First-principles data

| formula | symmetry | case | functional | result | observed |
|---|---|---|---|---|---|
| orthorhombic zinc silicon nitride | - | Fe substituting for Si, 1 of 8 replaced | HSE06 | unit-cell edge length a 5.288 angstrom; unit-cell edge length b 6.255 angstrom; c 5.058 angstrom; average nearest-neighbor distance at the 4-coordinate dopant site 1.872 angstrom; ΔV_atom/V_atom 1.546 % | - |
| HfPd₉Sn₂ | P4/mmm | Bi substituting for Sn, 1 of 4 replaced | r2SCAN | unit-cell edge length a 4.009 angstrom; c 12.04 angstrom; average nearest-neighbor distance at the 12-coordinate dopant site 2.876 angstrom; ΔV_atom/V_atom 1.164 % | - |
| C49 hafnium disilicide | Cmcm | Ga substituting for Si (next to 6 Hf and 2 Si), 2.78% Ga doping | r2SCAN | unit-cell edge length a 3.660 angstrom; unit-cell edge length b 14.60 angstrom; c 3.646 angstrom; average nearest-neighbor distance at the 8-coordinate dopant site 2.724 angstrom; ΔV_atom/V_atom 0.270 % | - |
| 1T-VS2 | P-3m1 | F substituting for S, 25% F | rVV10 | unit-cell edge length a 3.261 angstrom; c 5.476 angstrom; average nearest-neighbor distance at the 3-coordinate dopant site 2.179 angstrom; ΔV_atom/V_atom -4.904 % | - |
| NaSnBr3 | Cmc21 | - | r2SCAN+rVV10 | unit-cell edge length a 4.258 angstrom; unit-cell edge length b 20.44 angstrom; c 7.258 angstrom; ρ 4.011 g/cc; ⟨dNN⟩ 2.852 angstrom; mean interlayer spacing ⟨d⟩ 10.22 angstrom | - |
| YAlO3 | Pnma | In substituting for Al, 12.5% In | HSE06 | unit-cell edge length a 5.420 angstrom; unit-cell edge length b 7.445 angstrom; c 5.208 angstrom; average nearest-neighbor distance at the 6-coordinate dopant site 2.093 angstrom; ΔV_atom/V_atom 3.721 % | - |
| InCoSb | F4̄3m | Ir substituting for Co, 1 of 8 replaced | r2SCAN | unit-cell edge length a 6.178 angstrom; average nearest-neighbor distance at the 8-coordinate dopant site 2.737 angstrom; ΔV_atom/V_atom 1.555 % | - |
| α-La₂W₂O₉ | - | - | HSE06 | unit-cell edge length a 7.019 angstrom; unit-cell edge length b 7.366 angstrom; c 7.291 angstrom | a = 7.249, b = 7.288, c = 7.043 Å (neutron powder diffraction, on the paper's own axes) |
| Mg₂Zn₅Te₇ | Imm2 | Cu substituting for Zn (site 2 of 3), 1 of 10 replaced | r2SCAN | unit-cell edge length a 4.373 angstrom; unit-cell edge length b 30.81 angstrom; c 6.179 angstrom; average nearest-neighbor distance at the 4-coordinate dopant site 2.585 angstrom; ΔV_atom/V_atom -0.967 % | - |
| IrNiSi | F4̄3m | Sb substituting for Si, 1 of 8 replaced | r2SCAN | unit-cell edge length a 5.505 angstrom; average nearest-neighbor distance at the 8-coordinate dopant site 2.505 angstrom; ΔV_atom/V_atom 3.467 % | - |
| LaBiO4 | P21/c | S substituting for O (site 4 of 4), 1 in 16 | r2SCAN | unit-cell edge length a 8.151 angstrom; unit-cell edge length b 5.778 angstrom; c 8.039 angstrom; average nearest-neighbor distance at the 2-coordinate dopant site 2.491 angstrom; ΔV_atom/V_atom 4.138 % | - |
| SrAuAl | Pnma | - | r2SCAN | unit-cell edge length a 7.636 angstrom; unit-cell edge length b 4.703 angstrom; c 7.876 angstrom; ρ 7.316 g/cc; ⟨dNN⟩ 2.840 angstrom; mean interatomic distance between strontium and its 16 nearest neighbouring atoms 3.497 angstrom | - |